Calculated properties

DFT-PBEsol predicts that GaAlAs2 in P3m1 (P3m1 order with 33% unlike pairs) has a volumetric mass density of 4.488 g/cm³, a mean nearest-neighbour distance of 2.453 Å, a cell parameter a of 3.999 Å and a unit-cell parameter c of 19.76 Å. DFT-PBE predicts that LiNaO$_2$V in Cm has an electronic DOS in a window of about ±0.4 eV centered on the Fermi energy of 0.446 states/eV per atom and a maximum local spin moment of 1.782 μB. DFT-r2SCAN gives AlCdInO$_4$ in R3m an E$_{form}$ of -2.1 eV per atom. DFT-PBE predicts that Ge2STe in Pm (+1.6% biaxial strain in the (001) plane, other dimensions held) has a calculated E$_g$ (direct) of 0.396 eV. DFT-r2SCAN predicts that HgMgS$_2$ in Cm has a calculated bandgap energy of 1.3 eV. RPBE gives chalcopyrite magnesium silicon nitride a mean electronic dielectric constant ε$_∞$ of 4.401. DFT-HSE06 gives In$_2$N$_5$Sc$_2$Y in Imm2 (biaxially strained by +1% in the (001) plane) a calculated bandgap energy of 2.1 eV. mBJ predicts that stannic oxide in P6$_2$22 (using the TiO$_2$ cell parameters) (remark: doubtful) has a directionally averaged hole effective mass (harmonic mean) of 5.234 m0. DFT-PBEsol gives Al$_3$N$_7$Sc$_4$ in C2/m a volume of 10 A^3/atom. TPSS predicts that NbO$_6$Pb$_2$Ti in P4/mmm (biaxially strained by -2.25% in the (001) plane) has a calculated bandgap energy of 0.0 eV. PET-OMat-S (machine-learned potential) gives As$_3$Zn$_4$ in R-3m (remark: doubtful: it relaxed to a cell whose proportions differ from the given one's by over 8%) a volume of 19 A^3/atom. revTPSS gives lautite (AsCuS) (biaxially strained by +1% in the (001) plane) a calculated bandgap energy of 0.0 eV. vdW-DF-cx gives C$_3$GeSi$_4$ in P-43m (remark: doubtful) an electronic DOS in a window of about ±0.2 eV centered on the Fermi energy of 0.116 states/eV per atom. DFT-PBE gives SrMnO3 in P63/mmc (no spin) (remark: doubtful) a calculated bandgap energy of 0.0 eV. In experiments on SrMnO3 (4H hexagonal perovskite, P63/mmc), the band gap is 2.5 eV (film, UV-Vis transmission). SCAN predicts that CNRuTi in P6$_3$mc (at 2 GPa) has a calculated bandgap energy of 0.0 eV. DFT-PBEsol gives HfSe$_8$Ti$_2$Zr in Pmm2 a volume of 23 A^3/atom. DFT-r2SCAN predicts that CdZnGe4O10 in Amm2 has a volumetric mass density of 5.765 g/cm³, a mean nearest-neighbour distance of 1.855 Å, a cell parameter a of 10.25 Å, a b-axis lattice constant of 3.356 Å, a unit-cell parameter c of 10.53 Å and an average distance from the Ge site to its 6 nearest neighbors of 1.979 Å. HSE03 predicts that HfO$_8$TiV$_2$ in P2 has a maximum local spin moment of 0.827 μB. vdW-DF-C09 predicts that Ag$_2$Al$_3$Co$_2$In$_3$ in Pm (-4.5% equibiaxial strain in (001), other strain components zero) has a mean in-plane normal stress in the tension-positive convention of -13.79 GPa. DFT-PBE predicts that AsNb$_4$P$_3$ in C2 (remark: doubtful: it includes the strain energy of another functional's geometry) has an E$_{form}$ of -0.9 eV per atom. WC predicts that AlSc4N5 in I4/m (-0.75% uniaxial strain along [001]) has a calculated bandgap energy of 0.2 eV. DFT-PBEsol gives CoScTe in F-43m a calculated bandgap energy of 0.9 eV. DFT-PBE predicts that HfNiSi$_2$ in Pmma (at 6 GPa) has a volume of 15 A^3/atom. PET-OMAD-S (machine-learned potential) gives niobium(IV) carbide in P6$_3$/mmc a bulk modulus B$_0$ of 285 GPa. When NbC (Fm-3m) is measured, the bulk modulus is 296 GPa. GLLB-SC predicts that AgGaSeTe in Cc (biaxially strained by +1.2% in the (001) plane) has a m$_e$* of 0.07 m0. PBE+D3(BJ) predicts that Hf3ZrS7Se in Cm (+2.4% uniaxial strain along [010]) has a volume of 22 A^3/atom. DFT-r2SCAN gives Sr2BiTaO6 in Pmm2 (at 2 GPa) (remark: doubtful) a directionally averaged hole effective mass (harmonic mean) of 1.155 m0. DFT (LDA) gives Ge$_3$N$_8$Sn$_3$ in P-6 (remark: doubtful: it includes the strain energy of another functional's geometry) an E$_{form}$ of -0.2 eV per atom. PET-MAD-S 1.6 (machine-learned potential) gives S$_5$Se$_3$Sn$_4$ in Cm (biaxially strained by -3% in the (001) plane) a volume of 24 A^3/atom. GFN1-xTB (tight binding) predicts that GeSi3 in R3m has a volume of 23 A^3/atom. PET-MAD-S 1.6 (machine-learned potential) gives Ba$_2$O$_9$SrTi$_3$ in Pm (+1.6% equibiaxial strain in (001), other strain components zero) a strain-induced change in total energy of 5.862 meV atom⁻¹ and a mean in-plane normal stress in the tension-positive convention of 4.412 GPa. PET-MAD-S 1.6 (machine-learned potential) predicts that Sr2ZnWO6 in P21/c (-1.5% uniaxial strain along [010]) has a strain-induced change in total energy of 1.606 meV atom⁻¹ and a uniaxial stress (tension positive) of -2.746 GPa.